beta-TeO3, under biaxial strain of -4.5% in the (0001) plane; r2SCAN meta-GGA; calculated E_g: 1.77 eV [experimental value: unstrained TeO3 (VF3-type rhombohedral (phase I, beta-TeO3), R-3c): band gap 3.25 eV (powder)]
NbVMoO8 (Cm), +1% uniaxial strain along [001]; r2SCAN meta-GGA; calculated E_g: 1.31 eV
LiNbO2 (P63/mmc, no. 194), under biaxial strain of +1% in the (0001) plane; GGA-PBE; calculated E_g: 1.62 eV
Mg3S2Te (P3m1, no. 156); HSE06 hybrid DFT; calculated E_g: 2.11 eV
rutile TiO2 (P42/mnm, no. 136), uniaxial strain ∥ [110]: +4.5%, transverse dimensions constant; HSE06 hybrid DFT; calculated E_g: 3.26 eV [experimental value: unstrained TiO2 (rutile, P42/mnm): band gap 3.0 eV]
K4CdP2 (R-3m), +0.8% uniaxial strain along [11-20]; HSE06@PBE; calculated E_g: 1.44 eV
ScPb2NbO6 (P4/mmm, no. 123); WC; calculated E_g: 1.40 eV [experimental value: ScPb2NbO6 (alloy, Pm-3m): band gap 3.2 eV (optical absorption edge)]
Pb2Cr2Te5 (P-3m1, no. 164); DFT-LDA; calculated E_g: 0.00 eV
CoPtNi2Si4 (P21/m, no. 11); GGA-PBE; calculated E_g: 0.00 eV
MgTi2O4 (Fd-3m), -1% biaxial strain in the (001) plane; HSEsol; calculated E_g: 0.00 eV
ZnO, isolated sheet, biaxial in-plane strain ε = +3%; PBE+D3; calculated E_g: 0.73 eV
Cu2FeSnS4 (Fmm2, no. 42); GGA-PBEsol; calculated E_g: 0.00 eV [experimental value: Cu2FeSnS4 (tetragonal stannite, I-42m): band gap 1.39 eV (powder, UV-Vis-NIR absorption)]
MgSiN2 (R3m); GW (G0W0@PBEsol); calculated E_g: 2.95 eV [experimental value: MgSiN2 (wurtzite-type superstructure, orthorhombic, Pna21): band gap 5.6 eV (powder, X-ray absorption and emission spectroscopy)]
HfMoO5 (Pm, no. 6), under biaxial strain of +3% in the (001) plane; LAK; calculated E_g: 0.98 eV
SrCaTi2O6 (Fm-3m, no. 225); HSE06 hybrid DFT; calculated E_g: 3.37 eV
LuYAl2O6 (P4/mmm, no. 123), at the lattice parameters of LaYAl2O6; GGA-PBE; calculated E_g: 2.89 eV
GaTe, isolated sheet; HSE06@PBE; calculated E_g: 2.19 eV
InAl2BN4 (P3m1); mBJ; calculated E_g: 1.91 eV
W3MoS8 (P-6m2, no. 187), under biaxial strain of +4.5% in the (0001) plane; HSE06@PBE; calculated E_g: 0.70 eV [experimental value: Mo0.25W0.75S2 (alloy, P63/mmc): band gap 2.27 eV (1 layer, 300 K, scanning tunnelling spectroscopy)]
Hf3ZrS5Se3 (Cm, no. 8), under biaxial strain of +1% in the (100) plane; r2SCAN+D3(BJ); calculated E_g: 1.02 eV
CdZnO2 (P3m1), on the lattice of MgZnO2; GGA-PBE (remark: doubtful: the gap is so narrow that the bands may be crossed or inverted); calculated E_g: 0.04 eV
InGaN2 (I-42d, no. 122); GGA-PBEsol; calculated E_g: 0.45 eV [experimental value: In0.5Ga0.5N (alloy, wurtzite, P63mc): band gap 1.75 eV (film, 295 K, optical absorption)]
TiCoNi2Al2 (Amm2, no. 38), uniaxially strained by -1.6% along [010]; GGA-PBEsol; calculated E_g: 0.00 eV
BaMgSeTe (R3m, no. 160); HSE06 hybrid DFT; calculated E_g: 2.48 eV